First-principles data

| formula | space group | system | functional | remark | result | experiment |
|---|---|---|---|---|---|---|
| Sn2ZnN | P63/mmc | - | r²SCAN | - | modulus of rigidity (Hill average) 20.68 GPa; isotropic Young's modulus in the Voigt–Reuss–Hill (VRH) scheme 56.16 GPa; c11 94.47 GPa; c12 66.74 GPa; c13 47.24 GPa; c33 86.29 GPa | - |
| Pb2ZnS3 | Immm | - | GGA-PBEsol | - | formation energy -0.5 eV atom⁻¹ | - |
| BeAg2SiS4 | C2 | C2 order | GGA-PBEsol | - | formation energy -0.5 eV atom⁻¹ | - |
| RuRhCo2Al4 | I4/mmm | - | GGA-PBEsol | - | formation energy -0.8 eV atom⁻¹ | - |
| Ba2SbVN4 | P4mm | - | PET-MAD-S 1.6 (machine-learned potential) | - | bulk modulus B 104 GPa | - |
| AuIn2 | Pnma | +1% biaxial strain in the (010) plane | r²SCAN | doubtful | N(E) within ~0.4 eV of EF 0.373 states/eV per atom | - |
| Nb2CSe2 | R-3m | - | vdW-DF-cx | doubtful: it includes the strain energy of another functional's geometry | formation energy -0.9 eV atom⁻¹ | - |
| Al2GeO2 | I4/mmm | on the lattice of Sc2GeO2 | BEEF-vdW | - | computed VBM–CBM gap 0.0 eV | - |
| BaSr2Ti3O9 | P4/mmm | +3% biaxial strain in the (100) plane | GGA-PBEsol | without LO-TO splitting | maximum zone-center phonon frequency (no LO-TO splitting) 677 cm-1 | - |
| CaTiSeO6 | P312 | - | TASK | - | reciprocal of the direction-averaged inverse hole effective mass 5.277 m_e | - |
| BaPbZn2O2S2 | P3m1 | - | vdW-DF-cx | - | computed min. direct gap 2.295 eV | - |
| Sn3SeTe2 | I4/mmm | +1.5% uniaxial strain along [001], other dimensions held | r²SCAN | - | avg. NN distance rNN 3.086 angstrom; min. Sn–1NN distance 3.036 angstrom; longest Sn bond length in the first coordination shell 3.284 angstrom | - |
| C3H20Cl2N2O5Pt | P-1 | at 1 GPa | r2SCAN+D3(BJ) | - | frequency of the lowest Γ-point optical mode (negative values denote imaginary frequencies) -122.4 cm-1 | - |
| Ni2AgCu2Al5 | C2/m | +1.2% biaxial strain in the (010) plane | r²SCAN | - | N(E) within ~0.2 eV of EF 0.276 states/eV per atom; mean in-plane normal stress in the tension-positive convention 2.840 GPa | - |
| Cu2ZnGeS3Te | Cm | P1 order with 50% unlike pairs | r²SCAN | - | V/N 20 Å³ per atom | - |
| NbCu2Al | P4/mmm | - | PET-OMat-S (machine-learned potential) | - | formation energy -0.1 eV atom⁻¹ | - |
| Heusler LuNi2Sn | - | on the lattice of UNi2Sn | N12 | - | computed VBM–CBM gap 0.0 eV | - |
| MnMoIr6 | P-6m2 | spins 120° spiral | LDA | doubtful | energy difference ΔE with respect to the FM-initialised solution 57.91 meV per Mn atom | - |
| SbTaO4 | Cmc21 | - | HSE | - | computed min. direct gap 4.122 eV | SbTaO4 (Pna21): band gap = 3.7 eV (powder, diffuse reflectance) |
| MgHfPb2O6 | F-43m | - | HSE | - | optical absorption threshold at 10 per micron 4.542 eV; reflectance (589 nm) 13.75 %; index of refraction n for 589 nm light 2.179; Im(ñ) at 589 nm 0.000; index of refraction n for 193 nm light 2.451; Im(ñ) at 193 nm 1.470 | - |
| NbVO4 | Pmn2_1 | - | GGA-PBEsol | - | frequency of the lowest Γ-point optical mode (negative values denote imaginary frequencies) 38.27 cm-1 | - |
| InNiF6 | R-3 | spins alternating (0001) planes | HSE | - | magnetic moment 0.0 Bohr magnetons per atom | - |
| Hf2NbS3Te3 | P3m1 | -3% biaxial strain in the (0001) plane | r2SCAN+D3(BJ) | - | N(E) within ~0.2 eV of EF 0.470 states/eV per atom; mean in-plane normal stress in the tension-positive convention -4.052 GPa | - |
| Sc2Ti2O7 | Fd-3m | - | SevenNet-l3i5 (machine-learned potential) | - | bulk modulus B 195 GPa | - |
| FeSbTe | P21/c | +2.25% uniaxial strain along [100] | HSE | - | longest Fe bond length in the first coordination shell 2.629 angstrom; average transverse strain -0.420 % | - |
| LaYO3 | R-3 | - | DD-r2SCANH | - | computed VBM–CBM gap 6.4 eV | - |
| Cu4Ca2SiGeS8 | Amm2 | - | GGA-PBEsol | - | V/N 20 Å³ per atom | - |
| CdFeC2O6 | R-3 | spins ferromagnetic | GGA-PBEsol | - | magnetic moment 0.4 Bohr magnetons per atom | - |
| CaAgSb | Pnma | +1% biaxial strain in the (001) plane | ωB97X | - | computed VBM–CBM gap 4.3 eV | - |
| Nb2Co3NiSi4 | P-4m2 | - | LDA | - | V/N 12 Å³ per atom | - |
| Li3AgLu4Te8 | P-3m1 | - | optPBE-vdW | - | computed min. direct gap 0.968 eV | - |
| PtSe5SF2 | P1 | on the lattice of NiSe5SF2 | evGW@r2SCAN | - | computed VBM–CBM gap 2.4 eV | - |